Simulation summary

monoclinic ordered Sn0.25Ge0.75O2 (#12); HSE06@PBE; calculated E_gap 3.04 eV
rhombohedral AlMgO4Sc (#160); HSE; calculated E_gap 5.90 eV
monoclinic ordered Sn0.5Ge0.5Se2 (#10), two-dimensional structure, layer number N = 1; PBE+D3(BJ); calculated E_gap 0.23 eV
TaNbP2 (Cm), (010) surface, 5.0 Å film; HSE; calculated E_gap 0.00 eV
AlN (aluminum nitride), (10-10)-oriented surface, 8.1 Å slab; HSE06@PBE; calculated E_gap 3.77 eV; vs measured: bulk AlN (wurtzite, P63mc): band gap 6.2 eV (300 K, direct)
tetragonal CNZr2 (#123), (110)-oriented surface, 6.9 Å slab; r²SCAN; calculated E_gap 0.00 eV
trigonal SSeSn (#156), two-dimensional structure, 2-layer-thick film; PBE+D3; calculated E_gap 0.83 eV; vs measured: SSeSn (alloy, P-3m1): band gap 1.59 eV (nanostructure, diffuse reflectance)
α-Ti (P63/mmc), (11-20) surface, 4.4 Å film; GGA-PBEsol; calculated E_gap 0.00 eV; vs measured: bulk Ti (P63/mmc): band gap 0 eV (a metal, no gap)